Computed values

## gold dioxide (AuO2) in No. 69
r2SCAN+rVV10 results
remark: doubtful: two programs disagree under rev-vdW-DF2
lattice constant b: 6.518 Å
lattice constant c: 9.495 Å

## ordered In0.5Ga1.5O3 in No. 8, at 6 GPa
PBEsol results
lattice constant b: 3.058 Å
lattice constant c: 6.429 Å
density: 6.609 g/cm³
mean distance to the nearest neighbour: 1.912 Å
shortest distance from Ga to its first shell of neighbours: 1.800 Å

## AuAlTi2O6 in Pmm2
PBEsol results
remark: doubtful
lattice constant b: 8.179 Å
lattice constant c: 4.946 Å

## Au4In3Sn in Pmm2, -3.6% uniaxial strain along [001]
PBE results
lattice constant b: 4.420 Å
lattice constant c: 10.35 Å
density: 11.80 g/cm³
mean distance to the nearest neighbour: 2.782 Å
shortest distance from Au to its first shell of neighbours: 2.773 Å
longest distance from Au to its first shell of neighbours: 3.094 Å

## ZrLi4CO6 in No. 5, at 16 GPa
r2SCAN results
remark: doubtful
lattice constant b: 5.376 Å

## Ti3Pt3Ga2B in Amm2
PBEsol results
remark: doubtful
lattice constant b: 11.44 Å

## ordered Cs0.5Rb0.5AuO2 in No. 38
PBEsol results
lattice constant b: 4.970 Å
lattice constant c: 12.24 Å
density: 6.105 g/cm³

## ordered K0.5Na0.5Fe2As2 in No. 65, ferromagnetic order
PBE results
remark: doubtful
lattice constant b: 13.66 Å

## gold(I) bromide (AuBr), freestanding sheet
PBE results
remark: doubtful
lattice constant b: 6.254 Å

## PbSiCSn in Cm, at 1.5 GPa
PBEsol results
lattice constant b: 3.205 Å
mean distance to the nearest neighbour: 2.255 Å
shortest distance from C to its first shell of neighbours: 1.857 Å
longest distance from C to its first shell of neighbours: 1.889 Å

## BAlPSb in Pmm2
PBE results
lattice constant b: 3.851 Å
lattice constant c: 5.690 Å
density: 4.074 g/cm³
mean distance to the nearest neighbour: 2.206 Å

## SiAl5 in No. 12
PBEsol results
remark: doubtful: the k-mesh, or the interpolation on it, may be too coarse
lattice constant b: 2.821 Å
lattice constant c: 5.726 Å

## In2GeSiO7 in Cm
PBEsol results
lattice constant b: 8.771 Å
lattice constant c: 4.848 Å
density: 5.351 g/cm³
mean distance to the nearest neighbour: 1.763 Å
β of the conventional cell: 102.0 °

## alpha-Bi2O3 in P21/c
r2SCAN results
remark: doubtful
lattice constant b: 8.179 Å
measured: a = 5.849, b = 8.166, c = 7.51 Å (monoclinic alpha, P21/c setting, on the paper's own axes)

## Ga in Cmce, -1% biaxial strain in the (100) plane
PBEsol results
lattice constant b: 7.556 Å
lattice constant c: 4.432 Å
measured: Ga (Cmce): a = 4.523, b = 7.661, c = 4.524 Å (diffraction, on the paper's own axes)

## manganese telluride (MnTe) in No. 63, -1% uniaxial deformation along [010]
PBEsol results
lattice constant b: 7.314 Å

## PdSeS in No. 14
PBEsol results
remark: doubtful
lattice constant b: 7.604 Å
lattice constant c: 5.589 Å

## CoMnGeSi in No. 4, +2% (001) biaxial strain
PBEsol results
remark: doubtful
lattice constant b: 4.600 Å
lattice constant c: 4.482 Å
mean distance to the nearest neighbour: 2.336 Å
shortest distance from Mn to its first shell of neighbours: 2.330 Å
longest distance from Mn to its first shell of neighbours: 2.901 Å
strain normal to the (001) plane: -1.338 %

## ordered GeSe0.5Te0.5 in No. 31
r2SCAN+rVV10 results
remark: doubtful: two programs disagree under rev-vdW-DF2
lattice constant b: 11.38 Å
lattice constant c: 4.624 Å

## AuHO2, sheet
PBE results
lattice constant b: 4.569 Å
height between the outermost atoms: 1.117 Å

## Sn2PdIn5 in No. 25
PBE results
remark: doubtful
lattice constant b: 8.827 Å

## SnBaO2, freestanding sheet
PBEsol results
remark: doubtful
lattice constant b: 11.53 Å
mean distance from the Ba site to its 4 nearest neighbours: 2.503 Å

## hafnium monosilicide (HfSi) in No. 65
PBEsol results
remark: doubtful
lattice constant b: 4.595 Å

## Cr2VAs2I2 in C2/m, -2% biaxial strain in the (001) plane
PBEsol results
lattice constant b: 3.725 Å

## Ru2Ba2N3F3 in No. 42
PBE results
remark: doubtful
lattice constant b: 13.90 Å

## AlBN2 in No. 38
rev-vdW-DF2 results
lattice constant b: 2.785 Å
lattice constant c: 15.08 Å
density: 2.787 g/cm³
mean distance to the nearest neighbour: 1.572 Å
shortest distance from N to its first shell of neighbours: 1.424 Å
longest distance from N to its first shell of neighbours: 1.705 Å

## Mn2STe in Pm
PBEsol results
lattice constant b: 4.040 Å
lattice constant c: 6.875 Å
density: 5.130 g/cm³
mean distance to the nearest neighbour: 2.370 Å
β of the conventional cell: 104.6 °
shortest distance from Mn to its first shell of neighbours: 2.269 Å

## Li2Ga in Cmcm, +1.5% biaxial strain in the (010) plane
r2SCAN results
remark: doubtful
lattice constant b: 9.255 Å
mean distance to the nearest neighbour: 2.643 Å
shortest distance from Li to its first shell of neighbours: 2.655 Å
strain normal to the (010) plane: -0.878 %
measured: Li2Ga (Cmcm): a = 4.562, b = 9.542, c = 4.364 Å (diffraction, on the paper's own axes)

## CuBiH4 in Cmmm, at 4 GPa
PBE+D3(BJ) results
remark: doubtful
lattice constant b: 6.490 Å

## Ni2Fe2O in No. 65
PBEsol results
remark: doubtful
lattice constant b: 6.593 Å

## VBiCs2O4 in No. 5
PBE results
remark: doubtful
lattice constant b: 10.06 Å

## BeCdH2F2 in No. 65
rev-vdW-DF2 results
remark: doubtful
lattice constant b: 6.757 Å